Hf5Zr2N2 (C2/m), (2 0 -3) surface plane
functional: r²SCAN
work function φ: 3.6 eV

LiPtSc6I12 (R-3)
functional: r2SCAN+rVV10
volume: 32 Å³ per atom

Hf2Si3Se (Cmcm)
functional: r2SCAN+rVV10
bulk modulus K: 129 GPa

rock-salt HfN (Fm-3m)
functional: r²SCAN
bulk modulus K: 284 GPa
observed: bulk modulus = 260 GPa

Mg7MoInSn7Sb16 (P1), (10-1) surface
functional: r2SCAN+rVV10
remark: perhaps lowered by a distortion
surface energy per unit area: 0.6 J m⁻²

Li2CdSiS4 (Pmn21)
functional: HSE
calculated band-gap energy: 3.9 eV
observed: band gap = 3.76 eV

BeWN2 (P6_3mc), (20-21) surface plane
functional: r²SCAN
remark: may be polar
surface energy per unit area: 2.6 J m⁻²

ordered Mg0.5Zn0.5As (Pca2_1)
functional: r²SCAN
volumetric mass density: 4.80 g/cm³
energy relative to competing phases: 84 meV per atom
crystal binding energy relative to isolated atoms: 2.61 eV/atom

U3V2O11(SeO4)3 (C2)
functional: G₀W₀@r2SCAN
calculated G₀W₀ gap: 4.16 eV

RbGaTe2 (I-42d)
functional: GGA-PBEsol
volumetric mass density: 4.66 g/cm³
energy relative to competing phases: 40 meV per atom

Mg2CuIn8 (P4/mmm)
functional: r²SCAN
shear modulus of elasticity: 8 GPa
elastic modulus: 23 GPa

NaLiHfZr3N6 (P3112), (2-1-13) surface
functional: GGA-PBEsol
surface energy per unit area: 1.3 J m⁻²

CaNiSi2 (Cmcm)
functional: r²SCAN
volumetric mass density: 3.86 g/cm³
crystal binding energy relative to isolated atoms: 4.63 eV/atom
Fermi-level density of states: 0.392 per eV per atom

CuI (Pnma), (001) surface
functional: r2SCAN+rVV10
VBM depth below vacuum: 5.0 eV
observed: CuI (F-43m): ionisation energy = 6 eV (photoemission threshold)

Ca2Ag17 (R-3m)
functional: r²SCAN
bulk modulus K: 84 GPa

Ti4Os5Ge (R-3m)
functional: r²SCAN
bulk modulus K: 268 GPa